Computed values

1. Pb3O4 (P42/mbc), Br substituting for O (site 1 of 2), 1 in 16: HSE06 calculated maximum gap around the Fermi energy 1.337 eV, calculated HOMO-LUMO gap 0.000 eV; vs experiment: undoped Pb3O4 (P42/mbc): band gap = 2.1 eV (powder, optical)
2. ordered YSc2.5In0.5N4 (P4/mmm, no. 123): optB86b-vdW calculated maximum gap around the Fermi energy 0.258 eV, calculated HOMO-LUMO gap 0.258 eV
3. HgMgTe2 (R3m): HSE06@PBE calculated maximum gap around the Fermi energy 1.052 eV, calculated HOMO-LUMO gap 1.052 eV
4. Ca6O8Ti (Fm-3m, no. 225), N at the O position (5-fold site), dopant: N, 12.5%: MS-PBEl (remark: doubtful: the cells may be in different spin or electronic states, so their differences needn't come from the stated change) calculated maximum gap around the Fermi energy 1.894 eV, calculated HOMO-LUMO gap 0.591 eV
5. Ba3Cu2Rb2S10Sb2 (C2/m, no. 12), neutral H interstitial defect, calculated in a cell of 38 atoms: r²SCAN+D3(BJ)-ATM calculated maximum gap around the Fermi energy 1.503 eV, calculated HOMO-LUMO gap 0.000 eV
6. C2SiTi (P-4m2, no. 115), neutral H interstitial defect, calculated in a cell of 32 atoms: MS-PBEl calculated maximum gap around the Fermi energy 0.979 eV, calculated HOMO-LUMO gap 0.000 eV
7. FOP (P2_1, no. 4), neutral vacant F site, calculated in a cell of 36 atoms: BEEF-vdW calculated maximum gap around the Fermi energy 1.504 eV, calculated HOMO-LUMO gap 1.504 eV
8. wurtz-stannite Cu2MgSe4Si: HSE06 calculated maximum gap around the Fermi energy 2.124 eV, calculated HOMO-LUMO gap 2.124 eV